First-principles data

Compound & Symmetry & Case & experiment & Method & Calculated E$_g$ [eV] \\
\hline
hexagonal BaGe$_3$O$_4$ & #190 & on the lattice of BaSn3O4 & - & WC & 2.17 \\
monoclinic C$_8$H$_6$S$_2$ & #14 & -0.75% uniaxial strain along [001] & - & HSE06+D3 & 3.51 \\
rhombohedral tantalum indium carbide (Ta$_5$In$_2$C$_3$) & #166 & - & - & r2SCAN & 0.00 \\
Sr₂CoTaO₆ & Fm3̄m & - & - & HSE06 & 3.75 \\
trigonal AuGaP$_2$Se$_6$ & #163 & - & - & rev-vdW-DF2 & 0.00 \\
carbon dioxide-III & - & -1.2% uniaxial strain along [100] & - & PBEsol+D3 & 6.55 \\
trigonal Ir-Ni-Cu compound Ir$_3$Ni$_2$Cu & #156 & - & - & r2SCAN & 0.00 \\
HfZrIr2Co2Cd2 & P-4m2 & - & - & MGGAC & 0.00 \\
tetragonal K$_2$CdGeTe$_4$ & #121 & - & - & evGW0@PBEsol & 1.69 \\
orthorhombic ordered Sn$_{0.75}$Ge$_{0.25}$O$_2$ & #47 & +1% biaxial strain in the (010) plane, other dimensions held & - & HSE06@PBE & 2.37 \\
tetragonal Fe-Ag-In compound Fe$_2$AgIn$_3$ & #123 & - & - & PBEsol+DMFT & 0.00 \\
orthorhombic tungsten arsenide (WAs) & #62 & +3% biaxial strain in the (001) plane & - & OFR2 & 0.00 \\
NbF4 & I4/mmm & +3% biaxial strain in the (001) plane & - & r2SCAN+D3(BJ) & 0.00 \\
Y3Ni3Zn2N2 & R-3m & - & - & HSE06 & 0.00 \\
monoclinic tungsten diarsenide & #12 & - & - & HSE06 & 0.00 \\
tetragonal tantalum phosphide & #109 & +3% biaxial strain in the (100) plane & unstrained TaP (I41md): band gap = 0 eV (metallic, no gap) & LDA & 0.00 \\
TiV2W & Immm & -3% biaxial strain in the (100) plane, other dimensions held & - & HSE12s & 0.00 \\
Mg12Ag2AlGa & Cmmm & - & - & LDA & 0.00 \\
NbReS4 & R3m & - & NbReS4 (alloy, P-6m2): optical gap = 1.03 eV (1 layer, FTIR absorption onset) & optB88-vdW & 0.00 \\
tetragonal Zr-Nb-Mo compound Zr$_4$Nb$_4$Mo & #139 & - & - & PBEsol & 0.00 \\
Pd6In2SnSb & P-6m2 & on the lattice of Ni6In2SnSb & - & PBEsol+DMFT & 0.00 \\
tantalum disulfide & - & 2D form & - & r2SCAN & 0.00 \\
tetragonal Li-Nb-Co-Al compound LiNbCoAl & #131 & - & - & MS0 & 0.00 \\
Ti3AlN & Pm-3m & +3.6% uniaxial strain along [001], other dimensions held & - & r2SCAN-L & 0.00 \\
tetragonal Y-Sc-Pd compound YSc$_2$Pd$_3$ & #123 & - & - & AM05 & 0.00 \\
rhombohedral silver aluminum sulfide & #160 & - & AgAlS2 (I-42d): band gap = 3.13 eV (single crystal, room-temperature gap) & HSE06 & 2.72 \\
tetragonal Lu-Fe-In compound Lu$_2$FeIn & #123 & on the lattice of Sc2FeIn & - & PBEsol+DMFT & 0.00 \\
tetragonal chromium boride (Cr$_5$B$_3$) & #140 & -1.5% biaxial strain in the (001) plane & unstrained Cr5B3 (I4/mcm): band gap = 0 eV (metallic, no gap) & LDA & 0.00 \\
MnAgGa2 & P4/mmm & - & - & WC & 0.00 \\
tetragonal Ru-Au compound Ru$_5$Au & #123 & - & - & HSE06 & 0.00 \\
GaAl5P6 & P31m & +1% uniaxial strain along [11-20] & - & PBEsol & 1.57 \\
V2WN3 & P3 & +1% biaxial strain in the (0001) plane & - & PBEsol & 0.00 \\